First-principles data

At the HSE06 level, Be2 Mg1 Se3 (space group Cc) shows a calculated energy gap of 3.53 eV.
At the HSE06 level, Ga4 O9 Sr3 (space group P-1) shows a calculated energy gap of 4.64 eV.
At the r²SCAN+rVV10 level, Se1 Te1 (space group P1) shows a calculated energy gap of 0.65 eV. Experiment gives Se0.5Te0.5 (alloy, P3121) an optical gap of 0.75 eV (approximate, nominal composition, optical absorption).
According to r²SCAN+rVV10, Cs2 S4 Te1 (space group C2/m) has a calculated energy gap of 1.62 eV.
At the DD-r²SCANH level, Al1 Cl8 Li5 (space group Cmmm) shows a calculated energy gap of 8.80 eV.
According to r2SCAN, In1 Pd8 (space group I4/mmm) has a calculated energy gap of 0.00 eV.
At the HSE06 level, ScBr2Cl (space group C2/m) shows a calculated energy gap of 4.14 eV.
According to r²SCAN+U, CrVW2O8 (space group Cmmm) has a calculated energy gap of 0.59 eV.
At the HSE06 level, Rb2Se2O5 (space group P1) shows a calculated energy gap of 4.88 eV.
At the r2SCAN level, Ga3 Y1 Zr1 (space group Cmcm) shows a calculated energy gap of 0.00 eV.
According to HSE06, La3VO6 (space group Cmc21) has a calculated energy gap of 2.59 eV.
At the HSE06 level, Ge1 S3 Tl2 (space group P-1) shows a calculated energy gap of 2.19 eV. In experiments on it, the band gap is 2.3 eV.
At the G0W0 with spin-orbit coupling level, Ge4 S1 Te3 (space group P2/c) shows a calculated energy gap of 0.64 eV.
At the HSE06 level, Ca1 Cl1 O2 Sb1 (space group P2_1/m) shows a calculated energy gap of 4.35 eV.
At the G0W0 with spin-orbit coupling level, zinc aluminate spinel shows a calculated energy gap of 7.20 eV.
At the HSE06 level, GeS (space group Cmcm) shows a calculated energy gap of 0.83 eV. Experimentally, GeS (Pnma) has a band gap of 1.6 eV.
According to HSE06, Mg1 Pd1 Te1 (space group F-43m) has a calculated energy gap of 0.00 eV.
At the r2SCAN level, Sc3Ga5TaO14 (space group P321) shows a calculated energy gap of 0.00 eV.
At the r2SCAN level, As1 Te1 Y1 (space group Pnma) shows a calculated energy gap of 0.36 eV.
At the HSE06 level, BeAl2SiN4 (space group Pc) shows a calculated energy gap of 6.43 eV.
At the r2SCAN level, β-CdP2 (space group P43212) shows a calculated energy gap of 1.66 eV. As measured, it has a band gap of 2.02 eV (single crystal, 293 K).
According to r²SCAN+U, LiV4O5F7 (space group P1) has a calculated energy gap of 0.55 eV.
According to HSE06, Ba1 Bi2 Li4 (space group R-3m) has a calculated energy gap of 0.86 eV.
At the HSE06 level, half-Heusler LiMgSb (space group F-43m) shows a calculated energy gap of 1.44 eV.